Computed values

## gamma'-Bi2MoO6
PBE+D3 results
remark: D3 may have made this false
cell volume per atom: 15.1 Å^3/atom
lab value: Bi2MoO6 (Pca21): volume 13.62 Å³/atom (diffraction)